Experiment gives LaAlO3 (Pm-3m) a volume of 11.11 Å³/atom (diffraction). r2SCAN predicts that LAO [Imma] has a mean atomic volume of 11 Å³ per atom.
PBEsol predicts that AlIrMgLi [F$\bar{4}$3m] has a resistivity of a square wire of width 8 nm at 300 K, including spin-orbit coupling of 20.8 μΩ-cm.
PBEsol predicts that Pd$_2$CsH [Fd$\bar{3}$m] has a mean atomic volume of 18 Å³ per atom.
Experiment gives SiCl2 (C2/c) a volume of 30.35 Å³/atom (293 K, diffraction). r²SCAN+rVV10 gives SiCl2 [P21/m] a mean atomic volume of 28 Å³ per atom.
r2SCAN gives yttrium metaborate [Ibam] a magnetization M of 0.0 Bohr magnetons per atom.
r2SCAN gives HoCoPd6 [Fm-3m] an E$_f$ of -0.4 eV/atom.
r2SCAN gives LiSr2RhH6 [Fm-3m] a mass density of 4.29 g/cc, a cohesive energy of the solid of 3.04 eV/atom and a D(E$_F$) of 0.13 per eV per atom.
r2SCAN gives BaGaH [R-3m] an E$_f$ of -0.6 eV/atom.
HSE06 predicts that SrNbO2N [Ima2] has a magnetization M of 0.0 Bohr magnetons per atom.
r2SCAN predicts that AlW$_2$VC$_2$ [P6$_3$/mmc] has a calculated E$_g$ of 0.0 eV.
r²SCAN+rVV10 gives ArBiCl$_3$ [R3m] a mass density of 3.73 g/cc and a cohesive energy of the solid of 2.23 eV/atom.
r²SCAN+rVV10 predicts that InGeTe$_3$ [R$\bar{3}$] has an E$_f$ of -0.3 eV/atom.